Simulation summary

Compound, Space group, Case, measured, Method, Remark, Result
Sn3GeO8, Immm, "neutral Sn vacancy (site 1 of 2), 24-atom cell", -, PBE, -, theoretical widest gap near the Fermi level 0.420 eV; theoretical gap between filled and empty levels 0.000 eV
OP2Si2, Cmc2_1, "neutral P vacancy, simulation box of 30 atoms", -, LDA, -, theoretical widest gap near the Fermi level 0.726 eV; theoretical gap between filled and empty levels 0.000 eV
Ge3N8Si2Sn, Pm, -, -, PBEsol0, -, theoretical widest gap near the Fermi level 4.592 eV; theoretical gap between filled and empty levels 4.592 eV
GeN4Si2, Pm, "substitutional O impurity at the N site (site 2 of 8), substituted fraction x = 1/16", -, revPBE, -, theoretical widest gap near the Fermi level 2.440 eV; theoretical gap between filled and empty levels 0.000 eV
HfSeTe, -, "neutral Se vacancy in a sheet, supercell of 36 atoms at an in-plane biaxial strain of +2%", -, PBEsol, -, theoretical widest gap near the Fermi level 0.253 eV; theoretical gap between filled and empty levels 0.000 eV
Pb3ZrTi2O9, Cm, "neutral Ti vacancy (6-fold site), 30-atom cell", -, PBEsol, -, theoretical widest gap near the Fermi level 0.732 eV; theoretical gap between filled and empty levels 0.732 eV
GeSi3, R3, -, -, PBEsol, -, theoretical widest gap near the Fermi level 0.303 eV; theoretical gap between filled and empty levels 0.303 eV
AlGa2InO6, R3, "neutral Al on the In site, simulation box of 40 atoms", -, HSE06@PBE, -, theoretical widest gap near the Fermi level 4.023 eV; theoretical gap between filled and empty levels 4.023 eV
WMoTe4, P-6m2, "Br substituting for Te (next to 3 W), 25% Br", -, rev-vdW-DF2, -, theoretical widest gap near the Fermi level 0.337 eV; theoretical gap between filled and empty levels 0.000 eV
S5Se3Sn4, R3m, "substitutional Br impurity at the S site (site 3 of 3), dopant: Br, 20%", "undoped SnS1.25Se0.75 (alloy, P-3m1): optical gap = 1.71 eV (300 K, piezoreflectance)", WC, -, theoretical widest gap near the Fermi level 0.452 eV; theoretical gap between filled and empty levels 0.000 eV
Ge2SbScTe5, P3m1, -, -, PBE0, -, theoretical widest gap near the Fermi level 1.287 eV; theoretical gap between filled and empty levels 1.287 eV
Al2B3N4P, Cm, "neutral N vacancy (next to 2 B), simulation box of 30 atoms", -, PBEsol, doubtful, theoretical widest gap near the Fermi level 0.420 eV